compound & symmetry & system & experiment & theory & remark & result \\
\hline
4H-ZnS & - & +0.5% biaxial strain in the (11-20) plane & - & G0W0+BSE & - & median energy of the optical transitions 6.165 eV \\
MnFe2Al & P4/mmm & - & - & hybrid DFT (HSE06) & - & computed band gap 0.00 eV \\
ZrIr2Si & Cmcm & -0.75% biaxial strain in the (010) plane & - & DFT (PBEsol) & - & density of states within about 0.2 eV of the Fermi level 0.569 states/eV per atom; energy relative to the unstrained cell 2.580 meV/atom; mean in-plane stress, positive in tension -3.590 GPa \\
TiCoPtZn & F-43m & - & - & DFT (PBEsol) & not the ground state & volume 13.4 Å³ per atom \\
CaGaSn & P63/mmc & at 3 GPa & - & DFT (LDA) & - & density of states within about 0.4 eV of the Fermi level 0.170 states/eV per atom \\
Eu2H3F & P-3m1 & - & - & PBEsol+U & - & largest spin moment on one atom 6.730 μB \\
rock-salt InSe & Fm-3m & - & InSe (R3m): formation enthalpy -118 kJ/mol, or -0.611 eV per atom (at 298 K) & SevenNet-l3i5 (machine-learned potential) & - & energy of formation -0.43 eV per atom \\
cubic BaTiO3 & Pm-3m & - & Young's modulus 120 GPa (cubic, ceramic, above Tc), C11 214 GPa (cubic), C12 140 GPa (cubic), C44 119 GPa (cubic); BaTiO3 (P4mm): shear modulus 37 GPa (298 K) & DFT (PBEsol) & - & shear modulus (Hill average) 116.7 GPa; Young's modulus (Hill average) 287.9 GPa; elastic constant C11 319.3 GPa; elastic constant C12 110.8 GPa; elastic constant C44 125.8 GPa \\